compound & symmetry & system & method & remark & result & experiment \\
\hline
CdBe2S2Se & Imm2 & +0.8% uniaxial strain along [100] & DFT (PBEsol) & without LO-TO splitting & highest phonon wavenumber at q = 0 (without LO–TO splitting) 560 cm^-1 & - \\
Sb2O3 & P21/c & -2.4% biaxial strain in the (010) plane & HSE06+D3(BJ) & - & mean atomic volume 16.3 A^3/atom & unstrained Sb2O3 (Fd-3m): volume = 17.10 Å³/atom (diffraction) \\
ordered PbS$_{0.5}$Te$_{0.5}$ & Pmn2$_1$ & - & hybrid DFT (HSE06) & - & calculated electronic band gap 0.82 eV & - \\
Mo3Ir & Pm-3n & -2% uniaxial strain along [111] & DFT (r2SCAN) & without LO-TO splitting & highest phonon wavenumber at q = 0 (without LO–TO splitting) 274 cm^-1 & - \\